compound, space group, system, functional, result, lab value
RbYbI3, #62, -, HSE, calculated Eg 3.25 eV, -
LiCr2O4, #91, transition: Curie, r2SCAN+U fit to orders, mean-field estimate of the Curie point from Jij fitted to spin-configuration energies 104 K; Weiss temperature θ from a fit to spin-configuration energies 83 K; width of the magnon spectrum from mapping the energies of magnetic orders onto a spin model 49 meV; spin-wave stiffness D from energy mapping 38 meV Å², -
Mg4Se3, #215, -, HSE, calculated lowest direct bandgap 1.03 eV, -
Au2ReCl6, #11, -, r2SCAN+rVV10, ΔHf -0.57 eV per atom, -
In2TiBr6, P4/mnc, -, r²SCAN, crystallographic density Dx 4.55 g cm⁻³; energy above the lowest-energy combination of other phases 23 meV atom⁻¹; E_coh 3.05 eV per atom, -
YMgPt4B4, #5, -, r²SCAN, ΔHf -0.62 eV per atom, -
SrZrF6, #67, "gap: HSE06, wavelength: 589, thickness: 500", "r2SCAN with independent particles and HSE06's gap, at long wavelengths", zero-frequency IPA refractive index n(0) 1.53; Δn(ω→0) in the IPA 0.020, -
GeTa2O7, F222, -, GGA-PBE, crystallographic density Dx 5.95 g cm⁻³; energy above the lowest-energy combination of other phases 37 meV atom⁻¹; E_coh 6.61 eV per atom, -
orthorhombic GdCoO3, -, -, GGA-PBE, total magnetic moment per atom 0.00 μB/atom, -
DyAsS, #62, -, r²SCAN, crystallographic density Dx 7.22 g cm⁻³; energy above the lowest-energy combination of other phases -61 meV atom⁻¹; total density of states (TDOS) at EF 0.01 per eV per atom, -
NaAlSe2, #122, -, r²SCAN, rigidity modulus 11 GPa; Young modulus 29 GPa, -
Cs2AgBi, #63, species: O2, r2SCAN+rVV10, exothermicity of the O2 uptake reaction 5.65 eV per molecule; first-step gravimetric O2 capacity 4.1 %, -
CuZnI3, Cm, -, r2SCAN+rVV10, cell volume per atom 31.9 Å^3/atom, -
V6GaSn, Pmna, -, GGA-PBE, cell volume per atom 14.5 Å^3/atom, -
Mn2Co3NiSi2, #115, -, r²SCAN, cell volume per atom 11.1 Å^3/atom, -
CdAu2F8, #87, -, r²SCAN, cell volume per atom 14.9 Å^3/atom, CdAu2F8 (P4/mcc): volume 15.55 Å³/atom (diffraction)